First-principles data

DFT (r2SCAN) gives MgAs2O6 in C2/m, no. 12 a mass per unit volume of 4.047 g/cc, a mean nearest-neighbor separation of 1.719 angstrom, a unit-cell edge length a of 9.724 angstrom, a cell parameter along the b axis of 3.698 angstrom, a unit-cell edge length c of 6.292 angstrom and a β angle of the conventional unit cell of 101.5 degrees. hybrid DFT (HSE06) predicts that MoPd8 in I4/mmm, no. 139 has an average volume per atom of 14.8 Å³ per atom. DFT (r2SCAN) predicts that ordered Hf0.5Ti0.5Se2 in P2_1, no. 4 has a mass per unit volume of 6.758 g/cc, a mean nearest-neighbor separation of 2.582 angstrom, a unit-cell edge length a of 6.307 angstrom, a cell parameter along the b axis of 6.510 angstrom, a unit-cell edge length c of 6.569 angstrom and a β angle of the conventional unit cell of 98.92 degrees. In the lab, Si2CN4 (Aea2) shows a = 5.44, b = 13.58, c = 4.81 Å (powder, diffraction, on the paper's own axes). hybrid DFT (HSE06) gives Si2CN4 in Aea2 a unit-cell edge length a of 5.485 angstrom, a cell parameter along the b axis of 13.90 angstrom, a unit-cell edge length c of 4.858 angstrom, a mass per unit volume of 2.227 g/cc, a mean nearest-neighbor separation of 1.488 angstrom and a smallest first-neighbour distance of nitrogen of 1.198 angstrom. hybrid DFT (HSE06) predicts that B2 PdAl in Pm-3m (+1.2% biaxial strain in the (001) plane) has a calculated electronic band gap of 0.00 eV. DFT-PBEsol predicts that Sc3AuGa3Si2 in P-62m, no. 189 has an electronic DOS in a window of about ±0.2 eV centered on the Fermi energy of 0.541 states/eV per atom, an arithmetic mean of the Voigt and Reuss shear moduli of 31.41 GPa, a VRH-averaged elastic modulus E of 85.48 GPa, an elastic modulus C11 of 127.7 GPa, an elastic modulus C12 of 102.0 GPa and an elastic modulus C13 of 73.08 GPa. PET-MAD-S 1.6 (machine-learned potential) gives WIr2In in P4/mmm, no. 123 a lowest zone-center optical phonon frequency (negative if imaginary) of 92.70 cm^-1. PBEsol+SOC predicts that Bi4As2Se3S in Cm, no. 8 (remark: doubtful: it includes the strain energy of another functional's geometry) has a ΔH_f of -0.17 eV/atom. DFT-PBEsol predicts that ordered Sn0.25Si0.75 in P-3m1, no. 164 (+4.5% uniaxial strain along [0001]) has an average volume per atom of 24.0 Å³ per atom. DFT (r2SCAN) gives B2NP in P3m1, no. 156 (at 4 GPa) an average volume per atom of 8.6 Å³ per atom. DFT-PBEsol gives ZrTaGa in Imma, no. 74 a ΔH_f of -0.34 eV/atom. DFT-PBEsol predicts that Pt9Al2Ga in P-3m1, no. 164 has a bulk elastic modulus of 252 GPa. r2SCAN+SOC predicts that TiTa2Ge2Si4 in C222 has an average volume per atom of 14.8 Å³ per atom. HSE06+BSE gives double perovskite Ba2InTaO6 an E_b (lowest direct exciton) of 1.184 eV, a first bright exciton energy E_X of 5.243 eV and an index of refraction at 589 nm (excitons included) of 2.129. hybrid DFT (HSE06) gives Zr4CdGa in I422, no. 97 (-2% uniaxial strain along [110]) a calculated electronic band gap of 0.00 eV. DFT (r2SCAN) gives ScZn4Al in F-43m (remark: without LO-TO splitting) a highest-frequency Γ mode without LO–TO splitting of 283 cm^-1. r2SCAN+SOC predicts that InAl3P2Sb2 in Cm, no. 8 (+2% biaxial strain in the (001) plane) has an average volume per atom of 26.4 Å³ per atom. Tersoff (force field) predicts that Si3C in C2/m, no. 12 (+1.5% biaxial strain in the (001) plane) has a lowest zone-center optical phonon frequency (negative if imaginary) of 151.8 cm^-1. sX-LDA gives ordered ZnS0.5Te0.5 in P3m1, no. 156 (-1.5% uniaxial strain along [0001]) a calculated E_g^dir of 1.001 eV. DFT-PBEsol gives Sc2ZrPt3 in Immm, no. 71 an average volume per atom of 18.4 Å³ per atom. HSE06+D3(BJ) gives Hf2SnSSe5 in Cm, no. 8 (+3% uniaxial strain along [010]) a calculated electronic band gap of 0.35 eV. rev-vdW-DF2 gives Sc2Nb2SnGe in Imma, no. 74 an electronic DOS in a window of about ±0.4 eV centered on the Fermi energy of 0.796 states/eV per atom. r2SCAN+SOC predicts that Ba2Cd3AgGe4 in C222 has an average volume per atom of 24.5 Å³ per atom. DFT-PBEsol gives ZnSiAs2 in R3m, no. 160 (+2% biaxial strain in the (11-20) plane, other dimensions held) a lowest zone-center optical phonon frequency (negative if imaginary) of 64.20 cm^-1. DFT-PBEsol gives Na2PbS2 in P-3m1, no. 164 a bulk elastic modulus of 41 GPa. r2SCAN+D3(BJ) gives Hf3SSe5 in R3, no. 146 a ΔH_f of -1.61 eV/atom. DFT-PBEsol predicts that ordered Hg0.8Zn0.2S in I-4m2, no. 119 (-0.5% uniaxial strain along [100]) has a strain energy E_s of 0.095 meV atom⁻¹ and a uniaxial stress (+ tensile, − compressive) of -0.254 GPa. r2SCAN+D3(BJ) gives ZrSn3Se8 in P2/m, no. 10 (on the lattice of VSn3Se8) an electronic DOS in a window of about ±0.4 eV centered on the Fermi energy of 0.203 states/eV per atom. DFT (r2SCAN) predicts that Al5N4As in I-4m2 has a ΔH_f of -1.18 eV/atom. DFT (r2SCAN) predicts that Al4AsS3 in I4/mmm, no. 139 has a mass per unit volume of 3.345 g/cc, a mean nearest-neighbor separation of 2.584 angstrom, a unit-cell edge length a of 5.177 angstrom, a unit-cell edge length c of 10.34 angstrom and a mean Al–neighbor distance (6 nearest neighbors) of 2.587 angstrom. r2SCAN-L gives Sc2MoAl3 in R-3m an electronic DOS in a window of about ±0.4 eV centered on the Fermi energy of 0.719 states/eV per atom. hybrid DFT (HSE06) predicts that KTlGeCl6 in F-43m, no. 216 (on the lattice of CsKGeCl6) has a mean nearest-neighbor separation of 2.600 angstrom and an avg. NN distance at the Tl site (12 neighbors) of 3.630 angstrom.